formula & space group & system & functional & remark & result & experimental value \\
\hline
hexagonal lanthanum copper tin selenide La3CuSnSe7 & No. 173 & N_Se, site 2b at 1/3 2/3 0.19 & r2SCAN+rVV10 with HSE06 band edges & further charges may be stable & ZPL energy for electron capture by the 0 charge state 1.60 eV; Franck-Condon shift dFC for capture of an electron by a center of charge 0 0.30 eV; average phonon energy ⟨ħω⟩ for electron trapping at a defect of charge 0 17 meV; lower limit on the Huang–Rhys factor for electron capture by a center of charge 0 18.0; classical nonradiative multiphonon (NMP) barrier for electron capture in charge state 0 1.38 eV; PL peak position for radiative electron capture by the 0 charge state 1.30 eV & - \\
Ca6SnO8 & Fm-3m & O vacancy, site 24e at 0.22 0 0 & r2SCAN with HSE06 band edges & further charges may be stable & double donor level (+1/+2) above Ev 2.46 eV; double donor level (+1/+2) below Ec 2.45 eV; donor level (0/+1) above Ev 2.92 eV; donor level (0/+1) below Ec 1.98 eV & - \\
LiLa4CuO8 & Cmmm & (010) surface, ending in O over O and 2 La & r²SCAN & - & surface energy σ 1.14 J/m2 & - \\
(0001)-oriented hexagonal Ca-Pd-Al compound CaPd2Al3 surface & No. 191 & CaPd6Al3-terminated, with Ca2Al6 beneath & r²SCAN & - & work function Φ 4.25 eV & - \\
(0001)-oriented hexagonal europium gold antimonide EuAuSb surface & No. 194 & terminated by a half layer of Eu, with AuSb beneath & r2SCAN+rVV10 & - & isotropic surface stress f (tensile positive) -0.2 N/m & - \\
rutile SnO2 & - & N_O–Ta_Sn complex & r²SCAN & N_O–Ta_Sn(+6) may not be converged; the host may rearrange around N_O–Ta_Sn(+6) & metastable transition level (+5/+6) above Ev 0.18 eV & - \\
CuScS2 & P3m1 & (10-12) surface, ending in S over Sc, from the bulk band edges & r²SCAN & - & conduction band minimum below the vacuum level 4.00 eV & - \\
monoclinic Pb3GeO5 & No. 4 & Va_Pb, site 2a at 0.01 0 0.02 & HSE & further charges may be stable & transition level (−2/+2) above Ev 0.95 eV; transition level (−2/+2) below Ec 2.36 eV & - \\
(0001)-oriented hexagonal molybdenum telluride MoTe2 surface & No. 187 & Te-terminated, with Mo, Te, Te, Mo, Te and Te beneath, from the bulk band edges & r2SCAN+rVV10 & - & conduction band minimum below the vacuum level 4.03 eV & MoTe2 (P63/mmc): electron affinity 4.14 eV (film, 5.6 nm, UPS valence edge combined with the Tauc gap) \\
monoclinic silver zinc gallium telluride AgZnGaTe3 & No. 8 & Va_Ag & r2SCAN+rVV10 with HSE06 band edges & - & acceptor level (−1/0) above Ev 0.03 eV; acceptor level (−1/0) below Ec 0.94 eV & - \\
rhombohedral ordered Cd0.2Zn0.8Se & No. 160 & Se_Zn, site 3a at 0 0 0.8 & r2SCAN with HSE06 band edges & further charges may be stable & zero-phonon line (ZPL) for hole capture at q = -2 1.57 eV; lattice relaxation energy for hole capture by the -2 charge state 0.75 eV; PL peak position for radiative hole capture by the -2 charge state 0.82 eV; emission FWHM at 300 K for hole capture in charge state -2 0.47 eV & - \\
cubic BN & No. 216 & Ge_B, in the growth that favours it most & r2SCAN with HSE06 band edges & further charges may be stable & defect formation energy E^f for a mid-gap Fermi level 4.94 eV & - \\
SiC & F-43m & Au migration by the interstitial mechanism, 3C, charge +1 & r²SCAN & - & migration barrier for 3D percolation 1.77 eV & - \\
(010)-oriented monoclinic Na2CN2 surface & No. 12 & Na2CN2-terminated, with Na2CN2 beneath, from the bulk band edges & HSE & - & ionization potential 5.08 eV & - \\
cubic titanium iron ruthenium silicide TiFeRuSi & No. 216 & H_i, in the growth that favours it most & r2SCAN with HSE06 band edges & - & defect formation energy E^f for a mid-gap Fermi level 2.15 eV & - \\
cubic manganese iridium germanide Mn3IrGe & No. 198 & isolated W solute atom & r²SCAN & it replaces Mn; with a chemical potential of -0.2 eV for the replaced atom & enthalpy of solution from the pure element 0.99 eV & - \\
rhombohedral NaBS2 & No. 167 & B_S, site 18e at 0.88 0 0.25 & DD-RSH-CAM & - & double acceptor level (−2/−1) above Ev 4.05 eV; double acceptor level (−2/−1) below Ec 0.59 eV & - \\
MgZn3Se4 & I-42m & Se on Zn's site, site 2b at 0 0 0.5 & HSE & - & double acceptor level (−2/−1) above Ev 2.02 eV; double acceptor level (−2/−1) below Ec 0.66 eV & - \\
WTe0.5Se1.5 & P63/mmc & random alloy & HSE & - & computed band gap including spin-orbit coupling 1.38 eV; computed minimum direct band gap 1.76 eV; computed bandgap bowing coefficient b -0.01 eV & - \\
cubic ordered Hg0.125Cd0.875Te & No. 216 & La_Hg & r2SCAN+rVV10 with HSE06 band edges & - & donor level (0/+1) above Ev 1.27 eV; donor level (0/+1) below Ec 0.01 eV & - \\
trigonal BaSb2O6 & No. 162 & Sb_i & r2SCAN with HSE06 band edges & further charges may be stable & zero-phonon line (ZPL) for hole capture at q = +2 3.00 eV; lattice relaxation energy for hole capture by the +2 charge state 1.20 eV; mean phonon energy of the q → q + 1 hole-capture transition with q = +2 47 meV; S (Huang–Rhys, lower bound) for h⁺ capture at q = +2 25.7; classical activation barrier to radiationless hole capture at a centre of charge +2 0.67 eV; PL peak position for radiative hole capture by the +2 charge state 1.79 eV & - \\
Mn4GaAl3 & Pmmm & (010) surface, ending in Mn2Al2 over Mn2GaAl & r²SCAN & - & work function Φ 4.54 eV & - \\
triclinic barium titanium nitride Ba4TiN4 & No. 2 & Si_N, site 2i at 0.08 0.64 0.14, in equilibrium with the phases into which the crystal would decompose & r2SCAN with HSE06 band edges & further charges may be stable & defect formation energy E^f for a mid-gap Fermi level 5.36 eV & - \\
skutterudite CoP3 & - & As_P, in the growth that favours it most & r2SCAN with HSE06 band edges & - & defect formation energy E^f for a mid-gap Fermi level 0.18 eV & - \\